Formula	Space group	System	Theory	Remark	Result	experiment
AcInO3	Pnma	-	HSE06	-	theoretical band gap 3.92 eV	-
Al12Ta2Ti3Si3	I-4m2	nonmagnetic calculation	PBE	-	ΔHf -0.35 eV atom⁻¹	-
InCo2Sc	Fm-3m	-	PBE	-	density ρ 7.71 g/cc; energy relative to competing phases 54 meV/atom; atomization energy per atom 4.35 eV atom⁻¹; density of states at the Fermi level 0.26 per eV per atom	-
Fe4YSi2	Pnnm	-	r2SCAN	-	V/N 14.2 Å3/atom	-
Lu2O3	Pmma	-	PBE	-	modulus of rigidity (G) 51 GPa; Young's modulus 136 GPa	Lu2O3 (Ia-3): Young's modulus 200 GPa (ceramic); Lu2O3 (Mn2O3 type, Ia-3): shear modulus 69.31 GPa (polycrystal, 293 K, 96% dense, resonance)
HAsOBr2	P-1	-	r2SCAN+D4	-	V/N 23.6 Å3/atom	-
CdBaS2	Pnma	-	r2SCAN+rVV10	-	theoretical band gap 2.11 eV	-
In2Zn2S5	R3m	-	r2SCAN+rVV10	-	total magnetic moment per atom 0.00 Bohr magnetons per atom	-
heazlewoodite (Ni3S2)	-	-	PBE	-	density ρ 5.91 g/cc; atomization energy per atom 4.45 eV atom⁻¹; density of states at the Fermi level 0.42 per eV per atom	density 5.82 g/cm³ (heazlewoodite, directly measured, natural mineral), cohesive energy 4.3 eV per atom
AlCoO3	R-3	-	r2SCAN	-	density ρ 5.22 g/cc; energy relative to competing phases 49 meV/atom; atomization energy per atom 5.64 eV atom⁻¹	-
ZrH2B2O4	P-4m2	-	r2SCAN+D4	-	theoretical band gap 4.41 eV	-
BiTl3Cl6	P21/c	-	DD-RSH-CAM with spin-orbit coupling	-	theoretical band gap 3.48 eV	-
BeCrB	Pnma	-	r2SCAN	-	maximum local moment m_max 0.91 μ_B; magnetization 0.00 T; Fermi-level spin polarization magnitude 0.0 %; E(lowest non-FM order) − E(FM) -4 meV per magnetic atom	-
Ga2Gd	I41/amd	-	r2SCAN	-	ΔHf -0.73 eV atom⁻¹	Ga2Gd (P6/mmm): formation enthalpy -0.7545 eV/atom (high-temperature direct synthesis calorimetry)
U3Ce4O12	P-3m1	-	r2SCAN+U	the magnetic order is undecided	maximum local moment m_max 1.73 μ_B; magnetization 0.41 T; E(lowest non-FM order) − E(FM) 0.0 meV per magnetic atom	-
NbSeBr3	P2/c	-	r2SCAN	-	V/N 30.5 Å3/atom	volume 28.31 Å³/atom (293 K, diffraction)